We ran GGA-PBEsol on CuCdInO3 (space group P3m1) (at 20 GPa) and found that its volume is 10.8 Å³/atom. When 4H-germanium (-1.5% biaxial strain in the (10-10) plane) is calculated with r²SCAN, the volume is 22.3 Å³/atom. When unstrained Ge (Fd-3m) is measured, the volume is 22.64 Å³/atom (298 K, diffraction). When orthorhombic Pt-Cu-Al compound PtCu3Al8 (space group C222) is calculated with PET-OMAD-S (machine-learned potential), the volume is 14.9 Å³/atom. When trigonal LN is calculated with SevenNet-0+D3(BJ) (machine-learned potential), the volume is 10.8 Å³/atom. When LiNbO3 (R3c) is measured, the volume is 10.55 Å³/atom (diffraction). We ran EAM (force field) on L12 Fe3Ni (-3.6% biaxial strain in the (111) plane) and found that its volume is 10.0 Å³/atom. We ran LDA on orthorhombic zirconium tungsten oxide (ZrWO5) (space group Amm2) and found that its volume is 14.0 Å³/atom. We ran MACE-MPA-0 (machine-learned potential) on orthorhombic hafnium niobium titanium silicide (HfNbTi2Si4) (space group Pmmm) and found that its volume is 15.7 Å³/atom. We ran GGA-PBEsol on monoclinic AlAsGaN (space group Pm) and found that its volume is 16.0 Å³/atom.